rev-vdW-DF2 run on Zr4S2Se5Te [P3m1], -1% biaxial strain in the (0001) plane finished: cell volume per atom = 24.6 Å³/atom
PBEsol run on Cu3Ni3Sc2 [R32] finished: cell volume per atom = 13.2 Å³/atom
MACE-MPA-0 (machine-learned potential) run on SiSe2 [P21/c], -1% uniaxial strain along [010] finished: cell volume per atom = 28.7 Å³/atom [experiment: unstrained SiSe2 (Ibam): volume 28.25 Å³/atom (diffraction)]
PBEsol run on Ba2Sb3AsP2 [P1] finished: cell volume per atom = 29.6 Å³/atom
r²SCAN+rVV10 run on CdPtSn [F-43m] finished: cell volume per atom = 21.5 Å³/atom
LDA run on C4H12Br4CuN2 [C2/c], P = 3 GPa finished: cell volume per atom = 10.0 Å³/atom
LDA run on Os2Np [Fd-3m] finished: cell volume per atom = 16.8 Å³/atom [experiment: volume 17.78 Å³/atom (diffraction)]
PBEsol run on NiYS3 [Pnma] finished: cell volume per atom = 16.8 Å³/atom